Simulation summary

Calculations on delafossite CuInO2 (No. 166) with r²SCAN yield a calculated band gap of 0.7 eV.
Calculations on AgH2N (I-4) (at 2 GPa) with revTPSS yield a calculated band gap of 0.0 eV.
With HSE06@PBE, we obtain for α-Br3CsPb (+3% shear strain between [110] and [001]) a calculated band gap of 1.9 eV.
Calculations on hexagonal Bi3GaSc2 (No. 187) (-2.25% biaxial strain in the (11-20) plane) with PBE yield a calculated band gap of 0.0 eV.
With HSE06@PBE, we obtain for orthorhombic MoO6W (No. 35) (+3% uniaxial strain along [001]) a calculated band gap of 2.5 eV.
Calculations on tetragonal Al2As2GaP (No. 119) (+3% biaxial strain in the (001) plane) with PBE+D3 yield a calculated band gap of 1.0 eV.
With PBEsol, we obtain for trigonal AlAsGaN (No. 156) (-2.4% biaxial strain in the (0001) plane, other dimensions held) a calculated band gap of 0.0 eV.
With PBE, we obtain for trigonal C2N2TiW3 (No. 156) a calculated band gap of 0.0 eV.
Calculations on orthorhombic HfSi8Ti7 (No. 69) (+2% biaxial strain in the (100) plane) with PBEsol yield a calculated band gap of 0.0 eV.
With GLLB-SC, we obtain for a sheet of InGe2SbS5 a calculated band gap of 1.4 eV.
With LDA+SOC, we obtain for orthorhombic Ge2N2O (No. 36) (-0.5% uniaxial strain along [001]) a calculated band gap of 2.9 eV.
When Cu2O (Pn-3m) is measured, the band gap is 2.17 eV (300 K, direct). With GW (G₀W₀@PBE), we obtain for Cu2O (Pn-3m) a calculated band gap of 0.9 eV.
Calculations on monoclinic Na3SSe5Y3 (No. 8) with PBEsol yield a calculated band gap of 1.8 eV.
Calculations on Ta2VCN2 (P3m1) (on the lattice of Ta2NbCN2) with MS2 yield a calculated band gap of 0.0 eV.
Calculations on orthorhombic MoSi6W2 (No. 21) (-1.5% uniaxial strain along [001]) with WC yield a calculated band gap of 0.0 eV.
Calculations on trigonal SSe3Sn2 (No. 156) with LDA yield a calculated band gap of 0.2 eV.
In experiments on unstrained B6La3Ru8 (Fmmm), the band gap is 0 eV (a metal, no gap). With PBE, we obtain for orthorhombic B6La3Ru8 (No. 69) (+3.6% shear strain between [100] and [001]) a calculated band gap of 0.0 eV.
With optB88-vdW, we obtain for orthorhombic PbSnTe2 (No. 51) (-1% biaxial strain in the (001) plane) a calculated band gap of 0.0 eV.
Measurements on Al3Ti (phase not stated) at ambient pressure find a band gap of 0 eV (metallic, no gap). With LDA, we obtain for D022 Al3Ti (at 6 GPa) a calculated band gap of 0.0 eV.
Measurements on unstrained Sn3N4 (Fd-3m) find a band gap of 1.6 eV (powder, soft X-ray absorption and emission spectroscopy). With LAK, we obtain for beta-Sn3N4 (P63/m) (-1% uniaxial strain along [0001]) a calculated band gap of 0.8 eV.
Calculations on monoclinic N2OZr2 (No. 12) with PBE yield a calculated band gap of 1.8 eV.
Calculations on GeSiO4 (P321) (-1% biaxial strain in the (0001) plane) with PBEsol yield a calculated band gap of 3.9 eV.
Calculations on orthorhombic Ga2Se4Sr (No. 66) (+2.4% biaxial strain in the (010) plane, other dimensions held) with HSE06@PBE yield a calculated band gap of 2.7 eV.
With PBE, we obtain for tetragonal Ba2CoHgO4 (No. 123) (+1.5% uniaxial strain along [100]) a calculated band gap of 0.0 eV.
With PBEsol, we obtain for YSc2In2N5 (R-3m) (R-3m order with 25% unlike pairs) a calculated band gap of 1.1 eV.
Experimentally, unstrained ZrO2 (tetragonal, P42/nmc) has a band gap of 5.8 eV. With LAK, we obtain for ZrO2 (P42/nmc) (+1% uniaxial strain along [001], other dimensions held) a calculated band gap of 4.8 eV.
With r2SCAN+rVV10, we obtain for trigonal CGe2Si (No. 156) a calculated band gap of 0.0 eV.
In experiments on N4Si3 (amorphous), the band gap is 5.0 eV (stoichiometric). Calculations on beta-N4Si3 (No. 176) with PBE+D2 yield a calculated band gap of 4.3 eV.
Calculations on GeSi3O8 (C2/m) (-2.4% biaxial strain in the (001) plane) with PBEsol yield a calculated band gap of 4.4 eV.
Calculations on monoclinic AlAs6Ga2In3 (No. 8) with PBE yield a calculated band gap of 0.0 eV.
With HSE06@PBE, we obtain for monoclinic AlGaN2 (No. 8) a calculated band gap of 4.0 eV.
With LDA, we obtain for monoclinic GeN8Si3Sn2 (No. 6) (+1.2% uniaxial strain along [001]) a calculated band gap of 1.9 eV.